Calculated properties

HgZnSTe (P-4m2, No. 115); MACE-MPA-0 (machine-learned potential); formation energy: -0.35 eV atom⁻¹
Mg2STe (P3m1); DFT-PBEsol; calculated E_gap: 1.47 eV
BeSiN2 (P-6m2); DFT (LDA); near-Fermi-level density of states (DOS, window half-width ≈ 0.2 eV): 0.116 states/eV per atom
4H-copper (P6_3/mmc, No. 194), [11-20] axis strained uniaxially by +1%; DFT (LDA) (remark: without LO-TO splitting); maximum zone-center phonon frequency (no LO-TO splitting): 275 1/cm
WPI (P-6m2, No. 187); r2SCAN+rVV10; near-Fermi-level density of states (DOS, window half-width ≈ 0.2 eV): 0.654 states/eV per atom
t-tellurium; DFT-PBE; shear modulus (VRH average): 15.36 GPa; VRH Young's modulus: 37.28 GPa; c11: 30.23 GPa; c12: 7.04 GPa; c13: 20.70 GPa; vs experiment: shear modulus 16.7 GPa (polycrystal, 298 K), Young's modulus 41 GPa, C11 32.57 GPa (trigonal, single crystal, 298 K), C12 9 GPa (single crystal, 293 K, ultrasonic), C13 25.7 GPa (trigonal, single crystal, 298 K)
ScAlB2N4 (P1, No. 1), P1 ordered phase, 67% dissimilar pairs; MACE-MPA-0 (machine-learned potential) (remark: doubtful: the cells may differ in a second way, such as a distortion that only some of them made, so their differences needn't come from the stated change); mean atomic volume: 11.1 Å³ per atom
indium gallium cadmium oxide InGaCdO4 (R3m, No. 160); DFT-PBEsol; frequency of the lowest Γ-point optical mode (negative values denote imaginary frequencies): 64.53 1/cm
In4TeSeS2 (Pm, No. 6), under biaxial strain of -0.75% in the (001) plane; DFT-PBEsol; lattice parameter a: 4.567 angstrom; lattice constant b: 4.081 angstrom; c-axis lattice parameter: 11.02 angstrom; density: 5.904 g cm⁻³; mean nearest-neighbour distance: 2.602 angstrom; smallest first-neighbour distance of tellurium: 2.818 angstrom
HfZrCN (P-6m2, No. 187), under biaxial strain of -3% in the (0001) plane; DFT-PBE; mean atomic volume: 11.8 Å³ per atom
BaPbSn2O6 (Amm2), +0.5% biaxial strain in the (001) plane; PBE+D3(BJ); calculated smallest direct gap: 1.769 eV
B2 CoGa (Pm-3m, No. 221), (001) biaxial strain, ε∥ = -4.5%, ε⊥ = 0; DFT-PBEsol (remark: doubtful: differences from other cells or methods may come from unequal k-meshes, smearings or other settings); frequency of the lowest Γ-point optical mode (negative values denote imaginary frequencies): 291.8 1/cm
YSi2NbO8 (I-4), +1.5% biaxial strain in the (100) plane, other dimensions held; DFT-PBEsol; mean nearest-neighbour distance: 1.749 angstrom; smallest first-neighbour distance of silicon: 1.665 angstrom; largest Si–ligand distance in the first coordination shell: 1.678 angstrom
gallium nitride, under biaxial strain of +1.5% in the (0001) plane; PBEsol+D3(BJ); relative permittivity εr (electronic contribution, averaged over directions): 6.022; mean long-wavelength refractive index: 2.454; vs experiment: unstrained GaN (P63mc): electronic permittivity 5.35, refractive index 2.6 (near the band-gap wavelength)
vanadium tantalum niobium sulfide VTa2NbS8 (Pmmm, No. 47), (001) biaxial strain, ε∥ = -3%, ε⊥ = 0; DFT-PBEsol; magnetization M: 0.01 μ_B/atom
strontium hafnium titanium oxide Sr2HfTiO6 (P4/mmm, No. 123); r2SCAN0 (remark: doubtful: it includes the strain energy of another functional's geometry); energy relative to the Pmm2 ordering: -1.187 meV atom⁻¹
zirconium vanadium sulfide ZrVS4, 2D sheet; r2SCAN+rVV10; magnetization M: 0.17 μ_B/atom
scandium aluminum nitride ScAl5N6 (C2/m, No. 12), [010] axis strained uniaxially by +2%; DFT-HSE06; calculated E_gap: 3.78 eV
HfSnSSe3, 2D sheet; DFT-r2SCAN; valence band maximum below the vacuum level: 6.31 eV
zinc oxide, [1-100] axis strained uniaxially by -2%; HSE06@PBE; calculated E_gap: 2.65 eV; vs experiment: unstrained ZnO (P63mc): band gap 3.37 eV (powder, 10 K, photoluminescence)
bismuth antimonide (P6_3mc, No. 186); DFT-PBEsol; density: 6.894 g cm⁻³; mean nearest-neighbour distance: 2.978 angstrom; lattice parameter a: 5.293 angstrom; c-axis lattice parameter: 6.568 angstrom; shortest Bi–X distance (X any atom): 2.978 angstrom; vs experiment: BiSb (R-3m): density 8.392 g/cm³ (284.15 K, specific gravity of Bi-Sb alloy)
lithium tantalum oxide Li5TaO5 (C2/m, No. 12), [100] axis strained uniaxially by +0.8%; rSCAN; energy relative to the unstrained structure: 0.226 meV atom⁻¹; stress along the uniaxial loading direction (positive for tension): 1.241 GPa
Zn4SSe2Te (Pmm2, No. 25), [100] axis strained uniaxially by -2%; vdW-DF-cx; energy relative to the unstrained structure: 2.071 meV atom⁻¹; stress along the uniaxial loading direction (positive for tension): -1.442 GPa
spinel Sc2MnS4, +1.6% strain along the [001] axis, no transverse cell relaxation; SevenNet-0 (machine-learned potential); energy relative to the unstrained structure: 1.490 meV atom⁻¹; stress along the uniaxial loading direction (positive for tension): 1.413 GPa
ordered In0.5Ga0.5Sb (P3m1, No. 156); PET-OMat-S (machine-learned potential); formation energy: -0.10 eV atom⁻¹
zinc copper oxide ZnCu2O3, 2D sheet; DFT (LDA); near-Fermi-level density of states (DOS, window half-width ≈ 0.2 eV): 0.354 states/eV per atom
yttrium gallium aluminum nitride YGa2AlN4 (Pm, No. 6); DFT-PBEsol; me*: 0.22 m_0
ordered VS1.5Se0.5, 2D sheet, +4% equibiaxial in-plane strain; HSEsol (remark: doubtful: the run may have ended in a false, metastable or unconverged electronic or spin state); largest atomic spin magnetic moment: 1.220 μ_B
perovskite NaMoO3; DFT (LDA); mean atomic volume: 11.3 Å³ per atom
LaLuGa2O6 (P4/mmm); DFT-PBE; formation energy: -2.47 eV atom⁻¹
Ge3C (P3m1, No. 156); DFT (LDA); near-Fermi-level density of states (DOS, window half-width ≈ 0.2 eV): 0.151 states/eV per atom
InGa3Al2N6 (Cm); HSE06@PBE; calculated smallest direct gap: 2.999 eV